Rb2SiSb2 [Ibam, #72], biaxial ε_∥ = +1%, (010) plane
functional: DD-r²SCANH
theoretical E_g: 1.6 eV

Au2NiSn [P4/mmm, #123]
functional: HSE06 hybrid DFT
formation enthalpy: 0.1 eV/atom

LiAgPbSe2 [P2/c]
functional: r2SCAN meta-GGA
theoretical direct gap E_g,dir: 1.674 eV

HfFeIr2Co2Ga2 [P-4m2, #115]
functional: PET-OMat-S (machine-learned potential)
remark: doubtful: it relaxed to a cell whose proportions differ from the given one's by over 8%
C44: 98.27 GPa
VRH Poisson's ratio: 0.387
longitudinal wave velocity of the polycrystalline aggregate: 4.492 km/s
v_t (polycrystal): 1.926 km/s
Debye temperature from elastic constants: 269.1 K

Ac2HfN2Se2 [I4/mmm, #139], with the lattice vectors of Ac2HfN2S2
functional: DFT (PBEsol)
strong optical absorption onset E_onset at 10 μm⁻¹: 2.373 eV
spectral reflectance at 589 nm: 29.97 %
refractive index n (λ = 589 nm): 3.380
extinction coefficient at 589 nm: 0.350
refractive index n (λ = 193 nm): 2.292
extinction coefficient at 193 nm: 2.267

V4Mo3Rh [P4/mmm]
functional: SCAN+rVV10
average DOS within approximately ±0.2 eV of the Fermi level: 0.848 states/eV per atom

V4CuTe8 [F-43m, #216]
functional: HSE06 hybrid DFT
average volume per atom: 25 Å^3/atom

ZnAl2SnN4 [Pm, #6], Pm site ordering, fraction of unlike pairs = 62%
functional: DFT (PBEsol)
relative energy taking the Pm atomic ordering with 46% unlike-species pairs as zero: 3.004 meV per atom

NbRu2Al [P4/mmm, #123], P4/mmm site ordering, fraction of unlike pairs = 67%
functional: RPA@r²SCAN
energy relative to the ordered Fm-3m structure: 69.23 meV per atom

Hf4ZrRh [P4/mmm, #123], ε_[001] = +0.5%, uniaxial
functional: MS2
average DOS within approximately ±0.2 eV of the Fermi level: 1.005 states/eV per atom

FeCo2Ni2 [R3m, #160], biaxial ε_∥ = +0.75%, (0001) plane
functional: DFT (PBEsol)
net magnetization: 1.4 μ_B/atom

CS2 [Cmce, #64], at 2 GPa
functional: DFT-LDA
remark: without LO-TO splitting
ω_max(Γ): 1550 1/cm
measured: CS2 (Cmce) at ambient pressure: highest zone-centre phonon 1530 cm⁻¹ (ATR infrared)